First-principles data

At the DFT (r2SCAN) level, Zn2SiS2 [No. 31] shows a K0 of 80 GPa.

At the a photodiode's simulation (drift-diffusion, with HSE06's gap and carriers and r2SCAN+rVV10's spectrum) level, SrPb4Te5 [No. 139] shows a PD bandwidth of 35.16 GHz, a bandwidth × quantum efficiency of 35.16 GHz, a photodiode saturation current density of 37184.0 A/cm² and a QE at 850 nm of 100 %.

According to r2SCAN+rVV10, ordered PbSb0.25P0.75 [No. 147] has an atomic volume of 30.6 Å^3/atom.

In experiments on BN (R3m), the optical gap is 5.95 eV (3-layer polytype, 8 K, micro-photoluminescence). At the hybrid DFT (HSE06) level, r-BN [R3m] shows a theoretical band-gap energy of 5.55 eV.

At the DFT (r2SCAN) level, ThMgAsN [P4/nmm] shows a magnetization M of 0.00 μB per atom.

At the r2SCAN with independent particles and HSE06's gap, at 589 nm level, molybdenum dichloride dioxide [No. 12] shows a refractive-index anisotropy Δn at 589 nm (when below the direct energy gap) of 0.355 and a refractive index n at 589 nm (below the direct band gap) of 2.26.

According to DFT (r2SCAN), Li2Ni19Si6O32 [No. 160] has a G-modulus of 101 GPa and a Young's modulus of elasticity of 259 GPa.

According to hybrid DFT (HSE06), MgSi2P2Cl2 [No. 160] has a theoretical band-gap energy of 1.83 eV.

As measured, WO3 (monoclinic I (γ-WO3), P21/c) has a band gap of 2.79 eV (powder, sheet-like crystals, mainly {002} facets). As measured, WO3 (triclinic, P-1) has a density of 7.16 g/cm³. At the HSEsol level, tungsten trioxide [No. 14] shows a theoretical smallest valence-to-conduction band separation at the same k-point of 3.16 eV, a crystallographic density Dx of 7.01 g/cm³ and a decomposition energy ΔEd (compound minus competing phases) of 6 meV per atom.

According to DFT (r2SCAN), Al6WO12 [No. 148] (temperature: 300) has a lattice thermal conductivity along the most conductive direction at 300 K (BTE, r2SCAN) of 14.77 W/(m·K), a r2SCAN-BTE orientationally averaged lattice thermal conductivity at 300 K in the isotopically pure limit of 14.72 W/(m·K), a τ_4ph⁻¹/τ_tot⁻¹ for heat-carrying modes (r2SCAN-BTE, T = 300 K) of 2.2 %, a mean free path above which phonons carry half of the heat at 300 K (Boltzmann transport, r²SCAN) of 65.6 nm, a κph,a (300 K, r2SCAN BTE) of 14.77 W/(m·K) and a κ_lat,b (300 K, BTE, r2SCAN) of 14.77 W/(m·K).

At the Boltzmann equation in PET-MAD, on a structure that the potential relaxed and DFT didn't level, CsSrBiO3 [P3] (temperature: 300) shows an average κL at 300 K (MLIP, BTE) of 1.28 W/(m·K), a lattice contribution to the thermal conductivity at 300 K, maximum over all directions (Boltzmann transport, machine-learnt potential) of 1.65 W/(m·K), a κL along the lowest-κ direction at 300 K (MLIP, BTE) of 0.54 W/(m·K), a max-to-min anisotropy ratio of the phonon thermal conductivity at 300 K from BTE calculations with a machine-learned force field of 3.08, a directionally averaged lattice thermal conductivity κL of the isotopically pure crystal at 300 K from the phonon BTE with an ML potential of 1.28 W/(m·K) and a mean relative phonon linewidth at 300 K (BTE, machine-learning potential) of 4.70 %.

According to DFT (r2SCAN), YScPd4SnGe [No. 123] has an E_f of -0.83 eV/atom.

According to DFT (r2SCAN), HfB2O5 [No. 60] has a magnetization M of 0.00 μB per atom.

At the DFT (r2SCAN) level, HgSbO3 [No. 92] shows an atomic volume of 14.2 Å^3/atom.

At the DFT (r2SCAN) level, Zr2NH2 [No. 164] shows a K0 of 187 GPa.

According to DFT (r2SCAN), Mg6NiPd5 [No. 164] has an E_f of -0.60 eV/atom.